First-principles data

K4PtP2 (R-3m), neutral P vacancy, 28-atom cell | HISS | density of states within about 0.4 eV of the Fermi level: 0.488 states/eV per atom
Pb2CdSeTe2 (P3m1, No. 156), V_Te^× (next to 3 Cd and 3 Pb), pure-element reservoirs, 24-atom supercell | HSE06 hybrid DFT (remark: doubtful: it includes the strain energy of another functional's geometry) | formation energy: 2.1 eV
Mg2Cd2Se3Te (R3m, No. 160), V_Cd^× (next to 4 Se), 32 atoms per supercell | HISS (remark: doubtful: the moment doesn't fit the electron count, so bands are partly filled on this k-mesh) | computed widest gap near the Fermi level: 2.026 eV | computed gap between filled and empty levels: 0.000 eV | net spin moment of the cell: 1.487 μB | largest spin moment on one atom: 0.310 μB
FeGe (Pm-3m, No. 221) | GGA-PBEsol | shear modulus (Hill average): 59.50 GPa | Young's modulus (Hill average): 163.2 GPa | elastic constant C11: 373.9 GPa | elastic constant C12: 131.2 GPa | elastic constant C44: 35.29 GPa | Poisson's ratio (Hill average): 0.372
CsRbNa2Se2 (P4mm, No. 99) | r2SCAN meta-GGA | lattice constant a: 4.935 Å | lattice constant c: 8.007 Å
MgLa4Zn (P4/mmm), Sn substituting for Mg, 1 in 4 | BLYP (remark: doubtful: it includes the strain energy of another functional's geometry) | substitution energy: -1.0 eV
δ′-Ti2N (101), 7.4 Å thick film | DFT-LDA | density of states within about 0.2 eV of the Fermi level: 0.920 states/eV per atom
AgCu2 (P-3m1), (11-20) surface, 6.7 Å film | SG4 (remark: doubtful: the k-mesh, or the interpolation on it, may be too coarse) | density of states within about 0.2 eV of the Fermi level: 0.270 states/eV per atom
InGa3P2Sb2 (R3m) | r2SCAN meta-GGA | lattice constant a: 4.163 Å | lattice constant c: 41.29 Å
Cs2Li3I5 (C2/m, No. 12), Te_I (3-fold site), 10% Te substitution | r2SCAN meta-GGA | net spin moment of the cell: 1 μB | largest spin moment on one atom: 0.511 μB
SrTcO3 (C2/m), Ga substituting for Tc, 1 in 6 | GGA-PBEsol (remark: doubtful: the cell isn't fully relaxed) | substitution energy: 1.6 eV
Cu2In (001) (Cmcm, No. 63), 4.3 Å thick film | GGA-PBEsol | work function: 4.5 eV
chalcopyrite AgGaTe2, Ge_Te, 1/16 substitution | r2SCAN meta-GGA (remark: doubtful) | computed widest gap near the Fermi level: 0.373 eV [experiment: undoped AgGaTe2 (I-42d): band gap 1.15 eV]
K2Li2SSe (P4mm, No. 99), V_K^× (14-fold site), 24 atoms per supercell | r2SCAN meta-GGA (remark: doubtful) | net spin moment of the cell: 0.943 μB
NiCu4Al2 (010) (Cm, No. 8), 5.4 Å thick film | HSE06 hybrid DFT | work function: 4.3 eV
Ba2SrB2O6 (C2/m, No. 12), Li_i^×, 33 atoms per supercell | r2SCAN meta-GGA | net spin moment of the cell: 1 μB | largest spin moment on one atom: 0.065 μB
orthorhombic perovskite MgTiO3 (Pnma) | DD-RSH-CAM | computed band gap: 5.1 eV [experiment: MgTiO3 (geikielite, R-3): band gap 3.7 eV]
Ge2SeTe (R3m, No. 160), two-dimensional (2D) nanosheet, thickness of 2 layers | rev-vdW-DF2 | cleavage energy: 0.6 J/m2
NiO (Fm-3m, No. 225), Sb_Ni, 1/16 substitution | vdW-DF2 (remark: not the ground state) | density of states within about 0.4 eV of the Fermi level: 0.397 states/eV per atom | spin polarisation near the Fermi level: -31.05 % | net spin moment of the cell: 27.93 μB | largest spin moment on one atom: 1.530 μB
chalcopyrite ZnGeAs2 | DFT-LDA | computed gap between filled and empty levels: 0.017 eV
SrNiSO2 (Cmcm, No. 63) | PET-MAD-S 1.6 (machine-learned potential) | highest zone-centre vibration of the computed cell: 598.0 cm⁻¹
SnGe2Si4 (P1, No. 1), Sb_Sn (next to 1 Ge, 1 Si and 2 Sn), 1/4 substitution | GFN1-xTB (tight binding) | density of states within about 0.4 eV of the Fermi level: 0.219 states/eV per atom
ScZn2 (P63/mmc, No. 194) | HSE06 hybrid DFT | volume: 17 Å³/atom
Ta5Nb2, (101) film, about 10 Å thick ({710} on the underlying cubic axes) | HSE06 hybrid DFT | computed band gap: 0.0 eV